First-principles data

| Formula | Space group | Case | Method | Remark | Volume [Å³ per atom] | experiment |
|---|---|---|---|---|---|---|
| InAlO₃ | R32 | uniaxial strain ∥ [0001]: +0.75% | DFT-r2SCAN | - | 10.6 | - |
| MgLi₂In | Fm3̄m | - | PET-OMat-S (machine-learned potential) | - | 18.8 | - |
| BaZn2 | Imma | -2% biaxial strain in the (001) plane | DFT-PBE | - | 28.4 | - |
| SiSn | F4̄3m | - | MS2 | - | 27.1 | - |
| Na2KScF6 | Fm-3m | - | DFT-PBEsol | - | 17.4 | - |
| CoAl2O4 | Fd-3m | - | DFT (LDA) | - | 9.2 | - |
| Cd4SSeTe2 | P3m1 | -1.5% biaxial strain in the (0001) plane | WC | - | 29.7 | - |
| vanadium monotelluride | Cmcm | - | DFT-PBEsol | - | 20.7 | VTe (P63/mmc): volume = 20.61 Å³/atom (diffraction) |
| BaPb₂Sn₃O₉ | P4/mmm | - | MACE-MPA-0 (machine-learned potential) | - | 14.2 | - |
| Ga₃Al₂N₃Bi₂ | R3m | - | MACE-MPA-0 (machine-learned potential) | - | 18.5 | - |
| Pb₂GeSiO₈ | Cmm2 | - | optB86b-vdW | - | 11.5 | - |
| La2MnAlO6 | P4/mmm | - | CHGNet 0.3.0 (machine-learned potential) | - | 11.7 | - |
| Sc₄AlN₅ | R3̄m | - | PET-OMAD-S (machine-learned potential) | - | 10.6 | - |
| Zn2Sc2O5 | P63/mmc | -0.75% biaxial strain in the (11-20) plane | MACE-MPA-0 (machine-learned potential) | - | 12.5 | - |
| Cd₃SSeTe | P3m1 | - | DFT-PBEsol | - | 29.0 | - |
| Cs2SnGeBr3Cl3 | Pmmm | - | DFT-PBEsol | - | 33.2 | - |
| AuGaSeTe | R3m | - | AM05 | - | 28.2 | - |
| hcp copper | - | -2% equibiaxial strain in (0001) | DFT (LDA) | - | 10.7 | unstrained Cu (Fm-3m): volume = 11.81 Å³/atom (diffraction) |
| Pt2Co3Ge2Si3 | P3m1 | - | DFT-PBEsol | - | 14.8 | - |
| Cr₃B₄ | Immm | +3% equibiaxial strain in (100) | optB86b-vdW | - | 8.3 | unstrained Cr3B4 (Immm): volume = 8.20 Å³/atom (diffraction) |
| hafnium silicate | I4̄m2 | - | DFT (LDA) | - | 11.0 | HfSiO4 (I41/amd): volume = 10.73 Å³/atom (diffraction) |
| SnGe₅N₈ | Pm | - | DFT-PBEsol | - | 13.0 | - |
| Li₂PdS₂ | Immm | - | DFT-r2SCAN | - | 18.3 | - |
| LuRh₂As₂ | P4/nmm | - | MACE-MPA-0 (machine-learned potential) | doubtful: it relaxed to a cell whose proportions differ from the given one's by over 8% | 17.8 | - |
| RhCo | R3̄m | - | DFT-PBEsol | - | 12.3 | - |
| lithium metagermanate | Cmc2₁ | -1.6% equibiaxial strain in (001) | PET-MAD-S 1.6 (machine-learned potential) | - | 10.3 | unstrained Li2GeO3 (Cmc21): volume = 10.66 Å³/atom (diffraction) |
| Ga3AlN2P2 | Cmm2 | - | MACE-MPA-0 (machine-learned potential) | - | 15.7 | - |
| Pt2Ge | P63/mmc | - | SevenNet-l3i5 (machine-learned potential) | doubtful: it relaxed to a cell whose proportions differ from the given one's by over 8% | 15.8 | - |
| WC-type zirconium monotelluride | - | - | optB86b-vdW | - | 23.9 | volume = 23.68 Å³/atom (diffraction) |
| HfTiN₂ | P4/mmm | - | DFT-PBE | - | 10.8 | - |
| RhHgPb₄ | I422 | - | SevenNet-0 (machine-learned potential) | - | 26.1 | - |
| HfWN₂ | P6̄m2 | - | PET-OMat-S (machine-learned potential) | - | 10.8 | - |